Computed values

Within r2SCAN meta-GGA, Na₁₁Bi₄ (Pm) is found to have a net moment of 0.02 μB per atom.
MnBO₃ (Pnma) was studied in DFT (PBEsol), where its density equals 4.22 g/cm³ and its states at Fermi level equals 0.37 per eV per atom.
Cs₂BiIO₆ (Fm-3m) was studied in r2SCAN+rVV10, where its energy above competing phases equals 83 meV/atom.
WPt (P4/mmm) was studied in r2SCAN meta-GGA, where its bulk modulus equals 320 GPa.
K4Th3O8 (R-3m) was studied in DFT (PBE), where its density equals 5.43 g/cm³ and its cohesive energy equals 5.86 eV/atom.
Within r2SCAN+U+rVV10, Cr(OH)F₂·H₂O (P2₁) is found to have a density of 2.88 g/cm³ and an energy above competing phases of 19 meV/atom.
Within DFT (PBE), Pb₂HfO₄ (C2/c) is found to have a net moment of 0.00 μB per atom.
Mo₂Al₃Si (C2) was studied in DFT (PBE), where its density equals 5.59 g/cm³, its energy above competing phases equals 63 meV/atom, its cohesive energy equals 4.88 eV/atom and its states at Fermi level equals 0.42 per eV per atom.
Within r2SCAN+rVV10, CuCo2InTe4 (I-42m) is found to have a density of 6.06 g/cm³, an energy above competing phases of 85 meV/atom and a cohesive energy of 3.50 eV/atom.
CsTl₄F₅ (P-1) was studied in PET-MAD, harmonic (on a structure that the potential relaxed and DFT didn't), where its lowest optical phonon at Γ (negative if imaginary) by a learned potential equals 24 cm⁻¹, its highest phonon at Γ without the LO shift by a learned potential equals 268 cm⁻¹, its lowest phonon among the waves that double the cell (negative if imaginary) by a learned potential equals 12 cm⁻¹, its most imaginary phonon (negative, or 0 if there is none) by a learned potential equals 0 cm⁻¹, its top of the phonon spectrum by a learned potential equals 289 cm⁻¹ and its mean phonon frequency by a learned potential equals 107 cm⁻¹.
Sr2YRuO6 (P21/c) was studied in HSE06 hybrid DFT, where its largest atomic moment equals 1.67 μB, its magnetisation equals 0.00 T and its lead of parallel spins over the best other order equals -23 meV per magnetic atom. In the lab, Sr2YRuO6 (P21/c) shows an ordered moment of 1.85 μB (powder, for Ru, 4.2 K, neutron diffraction).
SrPt₄Ge₄ (P4₂/nmc) was studied in r2SCAN meta-GGA, where its density equals 11.29 g/cm³, its energy above competing phases equals 94 meV/atom, its cohesive energy equals 5.03 eV/atom and its states at Fermi level equals 0.42 per eV per atom.
Within r2SCAN meta-GGA, Cs3LiPb4 (Pmmn) is found to have an energy of formation of -0.39 eV per atom.
Ac₂Te₂ClF (P4/nmm) was studied in r2SCAN+rVV10, where its volume equals 28.1 Å³ per atom.
Na₃BiMn₂O₆ (P-1) was studied in r2SCAN+U+rVV10, where its calculated band gap equals 1.56 eV.
GaAlTe2 (Cm) (gap: HSE06, wavelength: 589, thickness: 500) was studied in r2SCAN+rVV10 with independent particles and HSE06's gap, at long wavelengths, where its long-wave refractive index by independent particles equals 2.84 and its long-wave birefringence by independent particles equals 0.093.
As₄TeSe₅ (Cm) was studied in r2SCAN+rVV10, where its net moment equals 0.00 μB per atom.
Within DFT (PBE), Cs₃TlSn₄ (Ama2) is found to have a density of 4.46 g/cm³ and a cohesive energy of 2.38 eV/atom.
BaTi(BO₃)₂ (P6₃/m) (without spin polarization) was studied in r2SCAN+rVV10, where its volume equals 11.9 Å³ per atom. Experimentally, BaTi(BO3)2 (R-3) has a volume of 11.92 Å³/atom (diffraction).
MgNb₂N₄ (Cc) was studied in r2SCAN meta-GGA, where its energy above competing phases equals 18 meV/atom.
Within r2SCAN+U, Rb₃Co₃F₁₄ (C2/m) (remark: the magnetic order is undecided) is found to have a net moment of 0.10 μB per atom.
Cs2AgAuS2 (Pmma) was studied in r2SCAN meta-GGA, where its net moment equals 0.00 μB per atom.
Tl₄(OCN)Cl₃ (Cm) was studied in HSE06 hybrid DFT, where its calculated least direct gap equals 3.50 eV.
Ra₂CdH₆ (Fm-3m) was studied in HSE06 hybrid DFT, where its calculated least direct gap equals 2.69 eV.
KCaF3 (Pm-3m) was studied in HSE06 hybrid DFT, where its calculated least direct gap equals 8.54 eV. When KCaF3 (Pnma) is measured, the band gap is 10.86 eV.
ZrFe4P2H (P-4n2) was studied in r2SCAN meta-GGA, where its volume equals 11.5 Å³ per atom.
NiAs₂ (C2/c) was studied in r2SCAN meta-GGA, where its net moment equals 0.00 μB per atom.
Li4Ge (P213) was studied in r2SCAN meta-GGA, where its calculated band gap equals 0.29 eV.
AuS₂At (C2/m) was studied in r2SCAN+D4, where its volume equals 26.4 Å³ per atom.
Gd₂FeI₂ (P-3m1) was studied in r2SCAN+rVV10 (remark: the magnetic order is undecided), where its largest atomic moment equals 7.35 μB, its magnetisation equals 0.00 T, its size of the spin polarisation at Fermi level equals 0.0 % and its lead of parallel spins over the best other order equals -225 meV per magnetic atom.
Within DFT (PBE), AgF4 (Im-3m) is found to have a calculated band gap of 0.00 eV.
Within r2SCAN+rVV10, Ra₂PbSn₂S₅ (P-1) (remark: the crystal is unstable) is found to have an energy to give off solid S of 1.16 eV per S atom.